DFT-r2SCAN gives LiAu (lithium auride) in Fm-3m, #225 an average volume per atom of 18 A^3/atom. r²SCAN+rVV10 gives NaIrSeS in P3m1 an average volume per atom of 19 A^3/atom. DFT-r2SCAN predicts that a (100) slab of LiCuSi2B12 in C2/m, #12 has a γ_surf of 2.2 J/m2. r²SCAN, against HSE06's band edges predicts that interstitial Cl in MgSiO3 (magnesium metasilicate) in Pbcn, #60 has a donor depth below E_c of 4.86 eV, an energy separation between the deepest defect level and the nearest band edge of 1.77 eV and an acceptor ionization energy ΔE_A from the valence band edge of 1.77 eV. DFT-r2SCAN predicts that ScZrFe2GeSi in Pmma, #51 has an average formation energy E_f for a vacancy set of 2.28 eV. r²SCAN+rVV10 predicts that V2Mo3O12 in P2_1/c, #14 has a ΔE_f of -2.3 eV/atom. DFT-r2SCAN gives a (012) slab of gadolinium aluminate perovskite in Pnma, #62 a γ_surf of 1.7 J/m2. the study of a defect (r²SCAN+rVV10, against HSE06's band edges) predicts that interstitial H in Bi2Te3 (bismuth telluride) in R-3m, #166 has a defect formation energy (DFE) with E_F at the center of the band gap, under defect-favoring growth conditions of 1.50 eV. DFT-r2SCAN predicts that CsSc3O5 in Pmmm has a D_calc of 4.35 g/cm³, an energy above the convex hull of competing phases of 45 meV/atom and a cohesive energy (E_coh) of 6.40 eV/atom. DFT-r2SCAN gives Re5B6 in P6_3/mmc, #194 a compression modulus of 362 GPa. DFT-r2SCAN predicts that ZnCo2N2 in C2/m has a G-modulus of 31 GPa and an elastic modulus (E) of 85 GPa. an estimate of Ce³⁺'s light (r²SCAN+U ΔSCF and a learned potential's force constants, scaled to measurement) gives YAl3O6 in C2/c, #15 an estimated Ce³⁺ 5d→4f emission energy of 3.07 eV. DFT-r2SCAN predicts that AgZn2InS4 in I-42m, #121 has a G-modulus of 23 GPa and an elastic modulus (E) of 63 GPa. DFT-r2SCAN gives a neutral Al monovacancy in K15Al17Se32 in P1, #1 (Al-rich conditions) a formation energy of -0.8 eV. r²SCAN+rVV10 gives HgCdP4 in Pc an average volume per atom of 23 A^3/atom. r²SCAN+rVV10 gives VSe5 in Cmcm, #63 a maximum magnetic moment on an individual atom of 1.22 μ_B, a net magnetization of 0.00 T, a magnitude of the spin polarization at the Fermi level of 0.00 % and an energetic preference for ferromagnetism over the lowest-lying alternative ordering of -9 meV per magnetic atom. DFT-r2SCAN predicts that ScW3B4 in Amm2, #38 has a G-modulus of 214 GPa and an elastic modulus (E) of 517 GPa. DFT-r2SCAN gives interstitial H in K6Ba2Pt15 in R-3m, #166 a ΔM_tot of the cell on adding one H atom of 0.00 μ_B. DFT-r2SCAN gives Zn6Sc5N9 in R-3m an average volume per atom of 11 A^3/atom. DFT-r2SCAN gives LaHfN2 in R-3m, #166 a D_calc of 10.02 g/cm³, an energy above the convex hull of competing phases of -10 meV/atom, a cohesive energy (E_coh) of 6.74 eV/atom and an electronic density of states at the Fermi level N(E_F) of 0.27 per eV per atom. r²SCAN+rVV10 predicts that Rb2ZnO2 in Ibam, #72 has a ΔE_f of -1.5 eV/atom. DFT-r2SCAN gives Ta3Pt3WSe6S8 in P312, #149 a D_calc of 7.24 g/cm³, an energy above the convex hull of competing phases of 15 meV/atom, a cohesive energy (E_coh) of 4.98 eV/atom and an electronic density of states at the Fermi level N(E_F) of 0.38 per eV per atom. r²SCAN+rVV10 gives LiCaCuSnS4 in I-4, #82 a magnetic moment per atom of 0.0 μ_B/atom. DFT-r2SCAN gives Ti2VOs3 in P-3m1, #164 (remark: the magnetic order is undecided) a magnetic moment per atom of 0.0 μ_B/atom.